Computed values

- hcp Sc: DFT (PBEsol) (remark: without LO-TO splitting) ω_max(Γ) 235 cm^-1; vs experimental value: highest zone-centre phonon 230.5 cm⁻¹ (inelastic neutron scattering)
- Co2GeWO7 (space group Cm), fixed Co2SnWO7 cell: PBE+U net spin moment 0.5 μ_B/atom
- HfSSe (space group P3m1): PBEsol+SOC calculated lowest direct band-gap energy E_dir 1.258 eV
- SiO2 (space group P6222): DFT (PBE) (remark: doubtful) m_h* (harmonic average over directions) 2.843 m0
- Ba10InAl10Pb (space group Pmm2): r2SCAN meta-GGA DOS near E_F (about ±0.4 eV) 0.501 states/eV per atom
- TaW2N3 (space group Amm2): DFT (PBEsol) atomic volume 10 Å^3/atom
- Ta (space group Fm-3m): PET-OMat-S (machine-learned potential) atomic volume 19 Å^3/atom; vs experimental value: Ta (P-421m): volume 18.34 Å³/atom (diffraction)
- Li2NiW2O8 (space group P-1), biaxial ε_∥ = -0.5%, (010) plane: DFT (PBEsol) lattice parameter a 4.860 Å, cell parameter along the b axis 5.553 Å, c-axis lattice parameter 5.766 Å, ρ_calc 7.203 g/cm3, average nearest-neighbour interatomic distance 1.874 Å, smallest first-neighbour distance of nickel 1.990 Å; vs experimental value: Li2NiW2O8 (P-1): a = 4.903, b = 5.597, c = 5.836 Å (powder XRD, on the paper's own axes)
- Au3Se2 (space group P-421m): PET-MAD-S 1.6 (machine-learned potential) formation energy from the elements 0.2 eV/atom
- Mo4S3Te5 (space group Pm): PET-OMat-S (machine-learned potential) (remark: doubtful: it includes the strain energy of another functional's geometry) formation energy from the elements -0.4 eV/atom
- KVSO6 (space group P212121), +1.8% shear deformation between [100] and [010]: DFT-LDA average nearest-neighbour interatomic distance 1.659 Å, smallest first-neighbour distance of vanadium 1.593 Å, d_max from V to its first coordination shell 1.787 Å
- Al2AsSb (space group P-4m2): r2SCAN+D3(BJ) (remark: without LO-TO splitting) ω_max(Γ) 371 cm^-1
- Mo3SSe3Te2, 2D sheet, both in-plane lattice constants changed by -0.5%: HSE06@PBE calculated lowest direct band-gap energy E_dir 1.977 eV
- YSc3GaN5 (space group Cm): DFT (PBEsol) atomic volume 12 Å^3/atom
- SrCaHf2O6 (space group P4/mmm): LDA+U electron effective mass m* 0.46 m0
- NbS2, 2D sheet: DFT (PBE) (remark: without LO-TO splitting) ω_max(Γ) 393 cm^-1